First-principles data

## Be2Mn5P (space group I4/mcm, tetragonal)
r2SCAN results
crystal density: 5.74 g/cm^3
energy above the convex hull of competing phases: 71 meV atom⁻¹
E_coh: 3.62 eV/atom
N(EF): 0.32 per eV per atom

## Sc5Fe3Li6S14 (space group P3m1, trigonal)
r2SCAN results
heat of formation: -1.59 eV/atom

## KClF2 (space group I4/mcm, tetragonal)
r²SCAN+rVV10 results
heat of formation: -1.80 eV/atom

## TiO2(B) (space group C2/m)
r2SCAN results
atomic volume: 12.0 Å^3/atom
experimental value: TiO2 (P42/mnm): volume = 10.38 Å³/atom (diffraction)